DFT results

Task: estimate the PBEsol result for ordered In₀.₅Ga₀.₅Se (#9) (remark: doubtful).
Answer: static permittivity 28.3

Task: estimate the PET-OMat-S (machine-learned potential) result for Ag₃RuY₄ (#123).
Answer: bulk modulus 73 GPa

Q: What does vdW-DF-cx give for YZrF6 (Fm-3m) (+1.5% uniaxial strain along [110]) (remark: without LO-TO splitting)?
A: The top optical phonon is 548 cm⁻¹.

Q: What does MACE-MPA-0 (machine-learned potential) give for RhBaO₂ (#63)?
A: The energy of formation is -1.73 eV per atom.

Q: What does r²SCAN give for fluorite-type BaF₂ (relaxed from C2/m)?
A: The density is 4.918 g/cm³, the mean distance to the nearest neighbour is 2.679 Å, the lattice constant a is 6.187 Å and the shortest distance from Ba to another atom is 2.679 Å.
Experiment gives it a density of 4.83 g/cm³ (293 K) and a = 6.2 Å.

Task: estimate the r²SCAN+D3(BJ) result for Ca₃PBr₃ (#221) (remark: without LO-TO splitting).
Answer: top optical phonon 235 cm⁻¹

Task: estimate the HISS result for rock-salt GaP (#225).
Answer: density of states within about 0.4 eV of the Fermi level 0.392 states/eV per atom and highest zone-centre vibration of the computed cell 283.8 cm⁻¹

Q: What does OFR2 give for ordered YP₀.₇₅Sb₀.₂₅ (#65) (in the unit cell of Y₄As₃Sb)?
A: The density of states within about 0.2 eV of the Fermi level is 0.099 states/eV per atom.

Q: What does AM05 give for rock-salt HfN (#225)?
A: The density of states within about 0.4 eV of the Fermi level is 0.292 states/eV per atom.

Q: What does PBEsol give for SnIn₂ZnO₆ (#146) (uniaxial strain ε = +2.4% along [0001])?
A: The calculated smallest direct gap is 1.198 eV.

Task: estimate the r²SCAN result for Ti2PdFeZn2In2 (P-4m2) (remark: doubtful).
Answer: energy of formation -0.24 eV per atom

Task: estimate the r²SCAN+D3(BJ)-ATM result for AgZnAsSe4 (I-4).
Answer: volume 24.3 Å³ per atom

Task: estimate the HSE06 result for AgMgTe₂ (#38) (remark: doubtful: it relaxed to a cell whose proportions differ from the given one's by over 8%).
Answer: volume 27.4 Å³ per atom

Q: What does mBEEF give for W₃Ta (#71) ((001) plane strained biaxially by +2%)?
A: The volume is 16.2 Å³ per atom.

Q: What does r²SCAN give for Ag₅YBa₂S₆ (#12) ((010) plane strained biaxially by -0.5%)?
A: The static permittivity is 14.3.

Q: What does PBEsol+DMFT give for Nb₄N₅ (#87)?
A: The largest lasting moment of a d shell in the paramagnet is 0.043 μB, the largest instantaneous moment of a d shell is 1.551 μB and the mass enhancement of the quasiparticles is 1.069.